Y16Bi15VO48 (P1, triclinic) was studied in r2SCAN, where its mean atomic volume equals 16 Å³/atom.
Bi3InTe6 (R3m, rhombohedral) was studied in r²SCANh, where its mean atomic volume equals 35 Å³/atom.
LiThCu4 (F-43m) was studied in r2SCAN, where its mean atomic volume equals 16 Å³/atom.
Experiment gives LaCuO2 (R-3m) a volume of 18.10 Å³/atom (diffraction). delafossite LaCuO2 (R-3m) was studied in r²SCAN+rVV10, where its mean atomic volume equals 18 Å³/atom.
Within r2SCAN, CaPt3 (Pm-3m, cubic) is found to have a mean atomic volume of 17 Å³/atom.
KCu4Se2 (R-3m) was studied in r2SCAN, where its mean atomic volume equals 18 Å³/atom.
Within r²SCAN+rVV10, Y3ZrN4 (Cmmm, orthorhombic) is found to have a mean atomic volume of 14 Å³/atom.
Mg4Zn12Te15Se (Cm) was studied in HSEsol, where its mean atomic volume equals 29 Å³/atom.
Within r2SCAN, Mg2Ir5ZnB2 (P4/mbm, tetragonal) is found to have a mean atomic volume of 13 Å³/atom.
Cu4ScRh3(SO4)8 (C2/m, monoclinic) was studied in HSE06, where its mean atomic volume equals 14 Å³/atom.
(NO2)8BiSb7F48 (Immm) was studied in optB86b-vdW, where its mean atomic volume equals 14 Å³/atom.
Fe8Ga (I4/mmm, tetragonal) was studied in r2SCAN, where its mean atomic volume equals 12 Å³/atom.
Within r²SCAN+U, Fe21O23 (P1, triclinic) is found to have a mean atomic volume of 10 Å³/atom.
Experiment gives AgInTe2 (I-42d) a volume of 33.02 Å³/atom (diffraction). chalcopyrite silver indium ditelluride was studied in r²SCAN+rVV10, where its mean atomic volume equals 33 Å³/atom.
MnGeBr4 (C2/m, monoclinic) was studied in r²SCAN+U+rVV10, where its mean atomic volume equals 28 Å³/atom.
ErPdAl (Pnma, orthorhombic) was studied in r2SCAN, where its mean atomic volume equals 19 Å³/atom.